Comparing methods with experiment: lattice constant a

mixed-valence perovskite CsAuCl3. Calculations give 7.639 Å with hybrid DFT (HSE06), 7.147 Å with DFT (LDA) and 7.667 Å with PBE0. Measurements give 7.51 Å (K7_6), 7.495 Å (tetragonal distorted perovskite, powder X-ray diffraction) and 7.49 Å (tetragonal perovskite superlattice).

NdIr2Ge2 (P4/nmm). Calculations give 4.199 Å with DFT (PBEsol). Measurements give 4.222 Å (CaBe2Ge2 type).

KAuF6 (R-3m). Calculations give 7.66 Å with DFT (PBEsol). Measurements give 7.496 Å (single crystal, single-crystal X-ray diffraction).

rock-salt SnP (Fm-3m). Calculations give 5.589 Å with DFT (PBE), 5.551 Å with DFT (r2SCAN) and 5.515 Å with DFT (PBEsol). Measurements give 5.536 Å (NaCl type).